According to DFT (PBEsol), Ga2PAs (Pmn21) has a longitudinal speed of sound in a polycrystal of 5.436 km/s, a transverse speed of sound in a polycrystal of 3.174 km/s and an elastic Debye temperature of 377.9 K.

According to PET-MAD-S 1.6 (machine-learned potential), P4ScY3 (Pm-3m, #221) has a longitudinal speed of sound in a polycrystal of 6.332 km/s, a transverse speed of sound in a polycrystal of 3.860 km/s and an elastic Debye temperature of 452.6 K.

At the PET-OMat-S (machine-learned potential) level, NbSTe (F-43m, #216) (remark: doubtful: the cell is unstable against strain in DFT) shows a longitudinal speed of sound in a polycrystal of 3.553 km/s, a transverse speed of sound in a polycrystal of 1.650 km/s and an elastic Debye temperature of 189.5 K.

At the GFN1-xTB (tight binding) level, Cu (Fm-3m) shows a longitudinal speed of sound in a polycrystal of 3.580 km/s, a transverse speed of sound in a polycrystal of 1.567 km/s and an elastic Debye temperature of 218.8 K. Experimentally, it has a longitudinal speed of sound of 4.7 km/s (polycrystal, 293 K), a transverse speed of sound of 2.294 km/s (fcc, resonant ultrasound spectroscopy) and a Debye temperature of 344 K (fcc).

According to GFN1-xTB (tight binding), B5NP4 (Cm, #8) has a longitudinal speed of sound in a polycrystal of 11.13 km/s, a transverse speed of sound in a polycrystal of 6.876 km/s and an elastic Debye temperature of 1027 K.

At the MACE-MPA-0 (machine-learned potential) level, Hf4Mg3O12Sn (Im-3, #204) shows a longitudinal speed of sound in a polycrystal of 6.437 km/s, a transverse speed of sound in a polycrystal of 3.545 km/s and an elastic Debye temperature of 512.4 K.

At the PET-OMat-S (machine-learned potential) level, Co3Mo (Pm-3m, #221) (on the lattice of NbCo3) shows a longitudinal speed of sound in a polycrystal of 5.827 km/s, a transverse speed of sound in a polycrystal of 3.293 km/s and an elastic Debye temperature of 475.0 K.

At the MEAM (force field) level, Mg (Fm-3m) shows a longitudinal speed of sound in a polycrystal of 5.928 km/s, a transverse speed of sound in a polycrystal of 3.242 km/s and an elastic Debye temperature of 377.4 K. Experimentally, Mg (P63/mmc) has a longitudinal speed of sound of 5585 m/s (polycrystal, 298 K, as-extruded, textured, ultrasonic pulse) and a transverse speed of sound of 3050 m/s (mean value). Experimentally, Mg (phase not stated) has a Debye temperature of 320 K (calorimetric, non-cubic crystal, approximate average value, specific heat).